HSE06 hybrid DFT run on chalcopyrite ZnGeP2 finished: calculated widest gap near the Fermi level = 1.925 eV, calculated gap between filled and empty levels = 1.925 eV; vs observed: band gap 2.2 eV (chalcopyrite, 298 K)
HSE06+D3(BJ) run on ordered GaTe0.125Se0.625S0.25 in P3m1 finished: calculated widest gap near the Fermi level = 1.268 eV, calculated gap between filled and empty levels = 1.268 eV
HSE06 hybrid DFT run on SiC in Amm2, neutral point defect Si_C (next to 2 C), 48-atom simulation cell finished: calculated widest gap near the Fermi level = 1.056 eV, calculated gap between filled and empty levels = 1.056 eV; vs observed: undoped SiC (phase not stated): band gap 3.3 eV
vdW-DF3-opt1 run on WSSe in Pmma, neutral point defect V_Se, 24-atom simulation cell finished: calculated widest gap near the Fermi level = 0.399 eV, calculated gap between filled and empty levels = 0.399 eV; vs observed: WSSe (P3m1): optical gap 1.9 eV (film, 1 layer, 0 K, photoluminescence)
HSE06 hybrid DFT run on Zn3Cd3S4Se2 in P1, neutral point defect Se_S (site 1 of 2), 36-atom simulation cell finished: calculated widest gap near the Fermi level = 2.239 eV, calculated gap between filled and empty levels = 2.239 eV
PBE0-1/3+SOC run on Cu2ZnGeTe4 in I-4, Cd substituting for Zn, 1 in 4 (remark: doubtful) finished: calculated widest gap near the Fermi level = 1.629 eV
HISS run on GeGa4Se7 in Pc, neutral point defect V_Ge, 48-atom simulation cell finished: calculated widest gap near the Fermi level = 1.671 eV, net spin moment of the cell = 2 μB, largest spin moment on one atom = 0.401 μB
DFT (PBEsol) run on YAP (AlYO3), point defect Pd_Al, 1/8 substitution finished: calculated widest gap near the Fermi level = 2.826 eV, calculated gap between filled and empty levels = 0.587 eV
HSE06 hybrid DFT run on FeSb4 in C2, point defect Co_Fe, 1/6 substitution finished: calculated widest gap near the Fermi level = 0.803 eV, calculated gap between filled and empty levels = 0.000 eV
r2SCAN+D3(BJ) run on BiSBr in P2_1/m, neutral point defect V_Bi, 24-atom simulation cell finished: calculated widest gap near the Fermi level = 0.827 eV, calculated gap between filled and empty levels = 0.512 eV; vs observed: undoped BiSBr (Pnma): optical gap 1.96 eV (optical absorption)
DFT-LDA run on chalcopyrite ZnSiAs2 finished: calculated widest gap near the Fermi level = 0.962 eV, calculated gap between filled and empty levels = 0.962 eV; vs observed: band gap 1.7 eV (chalcopyrite, 298 K)
HSE06 hybrid DFT run on ordered AlAs0.125Sb0.875 in P3m1, point defect P_Sb (site 2 of 7), 1/21 substitution finished: calculated widest gap near the Fermi level = 0.998 eV, calculated gap between filled and empty levels = 0.998 eV